Within r2SCAN, HfZrTi2Se8 in #25 is found to have an average volume per atom of 26.6 A^3/atom.

Within PBEsol, double perovskite La2CrFeO6 in #148 (ε_[1-100] = +3%, uniaxial) is found to have an average volume per atom of 11.7 A^3/atom.

Within r2SCAN, Rb2TaVO6 in #12 is found to have a maximum local spin moment of 0.000 μB.

Within WC, LiMg2 in P63/mmc (remark: doubtful: it includes the strain energy of another functional's geometry) is found to have a structural energy difference relative to the P-3m1 form of -20.06 meV atom⁻¹.

MgSc2PbO6 in #44 was studied in PBE, where its electron band mass equals 0.41 m0.

fluoroperovskite CsCaF3 was studied in PET-MAD-S 1.6 (machine-learned potential), where its formation energy per atom equals -3.77 eV per atom.

Within r2SCAN, a sheet of Zr2S3Se (-0.8% biaxial strain in its plane) is found to have an electron affinity χ of 5.74 eV.

FeCrB7C in #6 was studied in MACE-MPA-0 (machine-learned potential) (remark: without LO-TO splitting), where its highest phonon wavenumber at q = 0 (without LO–TO splitting) equals 779 cm^-1.

Within PBEsol, FeCo7 in P-6m2 is found to have a density of states N(E) averaged over approximately E_F ± 0.2 eV of 0.954 states/eV per atom, a spin polarization near E_F of -59.57 % and a maximum local spin moment of 2.354 μB.

Within SevenNet-l3i5 (machine-learned potential), MgSc6HfO12 in #5 ((001) in-plane biaxial strain of -0.5%) is found to have an average volume per atom of 14.2 A^3/atom.

Within PBEsol, MnP-type NiGe is found to have a density ρ of 8.312 g/cm³, a mean nearest-neighbour (NN) spacing of 2.324 angstrom, an a of 5.321 angstrom, a b-axis lattice constant of 3.439 angstrom, a unit-cell parameter c of 5.735 angstrom and a mean distance d_avg of the 10 nearest atoms from the Ni site of 2.547 angstrom. When NiGe (Pnma) is measured, a = 5.4, b = 3.45, c = 5.85 Å (powder, X-ray diffraction, on the paper's own axes).

B2AlAsSb2 in #156 was studied in PET-OMat-S (machine-learned potential), where its elastic tensor component C44 equals 53.52 GPa.

HfSnO4 in #13 was studied in r2SCAN, where its average volume per atom equals 12.0 A^3/atom.

Within PBEsol, Ag3As in #221 (remark: doubtful) is found to have a Voigt-Reuss-Hill Poisson ratio ν_VRH of 0.381 and a longitudinal wave speed c_L in a polycrystal of 3.962 km s⁻¹.

Within LDA+U, rutile FeF2 is found to have a net magnetization of 0.00 Bohr magnetons per atom. Measurements on FeF2 (amorphous) find a saturation moment per atom of 1.3 μB (film, approximate; saturated at high field, below 21 K, magnetization).

AlB5N6 in #189 was studied in GFN1-xTB (tight binding) (remark: doubtful), where its electron band mass equals 1.22 m0.